formula & space group & measured & method & volume [Å³/atom] \\
\hline
LaSn2 & Cmmm & - & r²SCAN & 29.7 \\
MgHgCd2Se4 & I-42m & - & HSEsol & 27.5 \\
defect chalcopyrite ZnGa2Te4 & - & - & r2SCAN+rVV10 & 30.2 \\
HgZn2S3 & Cc & - & r2SCAN+rVV10 & 21.2 \\
Hf15Ti16CoAl16 & P-3m1 & - & r²SCAN & 17.9 \\
beta-NaMnO2 & - & volume = 10.84 Å³/atom (diffraction) & r2SCAN+U & 10.8 \\
Cd2Sn2As3P & C2 & - & HSE06+D3 & 26.4 \\
Ba3ReN3 & P63/m & - & r²SCAN & 23.8 \\